DFT results

As2 In1 Tl1 (P4/mmm) / r²SCAN / density of states within about 0.2 eV of the Fermi level 0.367 states/eV per atom / mean Fermi velocity 8.099 10⁵ m/s
B20 RuSi / AM05 / Poisson's ratio (Hill average) 0.288 / longitudinal speed of sound in a polycrystal 6.902 km/s / transverse speed of sound in a polycrystal 3.769 km/s / elastic Debye temperature 534.4 K
Mo1 N2 Ti1 (P-3m1) / LDA / energy of formation -1.65 eV/atom
bct C (I4/mmm) / LDA / elastic constant C33 1265 GPa / elastic constant C44 467.8 GPa / Poisson's ratio (Hill average) 0.125 / Vickers hardness (empirical estimate) 65.69 GPa / longitudinal speed of sound in a polycrystal 17.20 km/s / transverse speed of sound in a polycrystal 11.27 km/s; vs experiment: C (cubic, Fd-3m): transverse speed of sound = 12.31 km/s (298 K, quasi-isotropic); C (diamond, Fd-3m): Poisson's ratio = 0.07 (indenter), Knoop hardness = 7000 kgf/mm² (natural), longitudinal speed of sound = 18.1 km/s (298 K)
Al2 Hf1 O6 Pb1 (P4/mmm), at the lattice parameters of BaAl2HfO6 / HSE06@PBE / theoretical smallest direct gap 4.214 eV
ordered Hf0.75Zr0.25O2 (P-4m2), under 12 GPa pressure / PBE0 / theoretical band gap 6.76 eV
rhombohedral LaGaO3 (R-3c), on the lattice of GdGaO3 / GGA-PBE / lowest optical phonon at the zone centre (negative if imaginary) -46.53 cm⁻¹
cubic double perovskite Sr2MgWO6 / TPSS (remark: doubtful: it includes the strain energy of another functional's geometry) / energy relative to the P4/mbm structure -174.7 meV/atom
Bi1 In1 Se8 Ta2 (P2), under 1 GPa pressure / PBE+D3(BJ) / volume 24.1 Å³/atom
As1 Ba1 P1 Pd2 (P4/mmm), (001)-plane biaxial strain: +3% / GGA-PBE / density of states within about 0.2 eV of the Fermi level 0.318 states/eV per atom / mean in-plane stress, positive in tension 3.208 GPa
ordered Rb0.5Li0.5Au (P4/mmm), under 8 GPa pressure / PBE+D3(BJ) / density of states within about 0.2 eV of the Fermi level 0.236 states/eV per atom
Hf1 Mo2 N6 W3 (C2/m) / SevenNet-0 (machine-learned potential) (remark: without LO-TO splitting) / top optical phonon 774 cm-1
cubic PbTiO3 (Pm-3m), relaxed from Pm-3m / GGA-PBEsol / elastic Debye temperature 497.5 K; vs experiment: PbTiO3 (P4mm): Debye temperature = 337 K (polycrystal, calorimetric, specific heat)
ordered In0.75Ga0.25Te, two-dimensional (2D) nanosheet, in-plane εxx = εyy = +3% / LDA / ionization energy 5.51 eV
zinc-blende InSb, uniaxial strain ε = -2% along [001] / HSE03 (remark: doubtful: the step to a band edge, which was taken from another method's bands, may not hold here) / theoretical band gap 0.00 eV; vs experiment: unstrained InSb (zinc blende, F-43m): band gap = 0.24 eV
rock-salt NaCl (Fm-3m) / CHGNet 0.3.0 (machine-learned potential) / volume 23.1 Å³/atom; vs experiment: volume = 22.43 Å³/atom (diffraction)